Calculated properties

According to r²SCAN, LaThRu2As2O2 (space group P4mm) has a cell volume per atom of 17.4 A^3/atom. At the r²SCAN level, tetragonal zinc aluminum sulfide ZnAl2S4 (space group I-4) shows a calculated density of 2.81 g cm⁻³, an energy above the lowest-energy combination of other phases of -23 meV per atom and an E_coh of 4.12 eV/atom. In experiments on ZnAl2S4 (P63mc), the density is 2.6 g/cm³. According to Boltzmann equation in PET-MAD, on a structure that the potential relaxed and DFT didn't, tetragonal cadmium phosphide CdP2 (space group I4_122) (temperature: 300) has a relative coherence contribution to the lattice thermal conductivity at 300 K (BTE, machine-learned potential) of 1.52 %, a τ_4ph⁻¹/τ_tot⁻¹ for heat-carrying phonons at T = 300 K (machine-learned potential, Boltzmann equation) of 7.9 %, a MFP below which phonons contribute 50% of κ_lat at 300 K (ML potential, BTE) of 83.0 nm, an aa component of the lattice thermal conductivity tensor at 300 K (phonon Boltzmann equation, ML interatomic potential) of 3.98 W/m·K, a MLIP-based phonon thermal conductivity in the b direction at 300 K from Boltzmann transport theory of 3.98 W/m·K and a lattice contribution to the c-axis thermal conductivity at 300 K from Boltzmann transport theory with a machine learning potential (MLP) of 6.53 W/m·K. In the lab, CdP2 (P43212) shows a thermal conductivity of 15 W/(m K) (single crystal, 300 K). At the PBEsol against the same structure relaxed again level, rock-salt ZrN (space group Fm-3m) (compare: structure) shows a relative energy ΔE_PBEsol referenced to the lower-energy structure reported for the trial of 3 meV per atom. According to r²SCAN, Ba3PdSi (space group R3) has a cell volume per atom of 38.2 A^3/atom. According to r²SCAN, harmonic, BaAg9 (space group C2/m) (element: Ba) has a lowest optical phonon frequency ω_opt(Γ) in r2SCAN (< 0 if imaginary) of -6 cm⁻¹, a r2SCAN wavenumber of the highest optical mode at Γ excluding the non-analytical term of 198 cm⁻¹, a lowest cell-doubling phonon frequency (r2SCAN, negative if imaginary) of -29 cm⁻¹, a frequency of the most unstable phonon mode from r2SCAN (negative, or 0 if all modes are stable) of -29 cm⁻¹ and an upper limit of the r2SCAN phonon spectrum of 207 cm⁻¹. At the r²SCAN level, tetragonal Sc2ZrNb2Sn2H8(001) (space group P4/mmm) shows a specific surface energy of 0.89 J/m². At the r²SCAN level, orthorhombic AlGe2As(010) (space group Pmn2_1) shows a specific surface energy of 0.85 J/m². According to r²SCAN, hexagonal ZnS has a formation energy from the elements of -0.98 eV/atom. In the lab, ZnS (F-43m) shows a formation enthalpy of -206 kJ/mol (298 K, thermochemical tables). At the r²SCAN level, Hf2B2N (space group P-6m2) shows a shear modulus μ of 219 GPa and an elastic modulus of 514 GPa. According to Boltzmann equation in r²SCAN, trigonal copper cobalt aluminum oxide Cu2CoAlO4 (space group P-3m1) (temperature: 300) has an isotropic average of the lattice thermal conductivity tensor at 300 K (Boltzmann transport, r2SCAN meta-GGA) of 77.51 W/m·K, a κ_lat along the lowest-conductivity axis (T = 300 K, r²SCAN) of 73.6 W/m·K, a max/min LTC anisotropy at 300 K (DFT-r2SCAN + BTE) of 1.16, a mean relative phonon linewidth at 300 K (BTE, r2SCAN) of 1.31 % and a proportion of κL due to wave-like phonon tunnelling at 300 K (Boltzmann equation, r2SCAN) of 0.24 %. According to r²SCAN, CdAlGe3Si3AsS (space group R3m) has a phonon MFP at 50% of cumulative κL at 300 K from the Boltzmann transport equation with r2SCAN of 70.3 nm, a 4ph scattering rate Γ_4ph normalised by the total rate for heat-carrying modes at 300 K (BTE with r2SCAN force constants) of 15.1 % and a r2SCAN gain in phonon thermal conductivity at 300 K with all elements monoisotopic of 19.7 %. According to r²SCAN+DMFT at 600 K with no U on the anions, monoclinic magnesium titanium nitride Mg7Ti9N16 (space group P2/m) has a ratio of DMFT to DFT optical spectral weight up to 0.5 eV of 90 %, a DMFT luminous transmittance of a 10 nm thick metallic film of 66 %, a solar absorptance αs of a planar surface (DMFT) of 71 %, a DMFT-calculated linear absorption coefficient for 5000 nm light of 27.4 per μm, a reflectance at a wavelength of 5000 nm from dynamical mean-field theory of 92 % and an Eg from paramagnetic DMFT optics of 0.0 eV. At the r²SCAN level, hexagonal calcium gallium nitride CaGa2N2 (space group P6_3/mmc) shows a bulk modulus B0 of 135 GPa. At the r²SCAN level, orthorhombic strontium lanthanum oxide Sr21La6O26 (space group Imm2) shows a shear modulus μ of 56 GPa and an elastic modulus of 140 GPa. At the r²SCANh level, SmHS (space group P63/mmc) (remark: 4f levels left out) shows a computed direct gap Eg^dir of 3.00 eV. At the r²SCANh level, kamiokite (Fe2Mo3O8) shows a formation energy from the elements of -1.94 eV/atom. According to r²SCAN, cubic vanadium osmium nitride V3OsN (space group Pm-3m) has a net magnetization of 0.00 μB/atom. According to r²SCAN, rhombohedral CdAl4As4S (space group R3m) has a formation energy from the elements of -0.68 eV/atom. At the r²SCAN level, hexagonal PbLaBi3Si3O13 (space group P6_3) shows a formation energy from the elements of -2.39 eV/atom. According to r²SCAN, hexagonal molybdenum silicide MoSi (space group P-6m2) has a shear modulus μ of 108 GPa and an elastic modulus of 276 GPa. At the r²SCAN level, trigonal YAlTeO6(10-12) (space group P-31c) shows a specific surface energy of 1.34 J/m². At the r²SCAN level, monoclinic lanthanum titanium oxide La2Ti5O13 (space group C2) shows a net magnetization of 0.00 μB/atom. According to r²SCAN, tetragonal vanadium molybdenum hydride V2Mo3H(110) (space group I-4m2) has a specific surface energy of 2.91 J/m².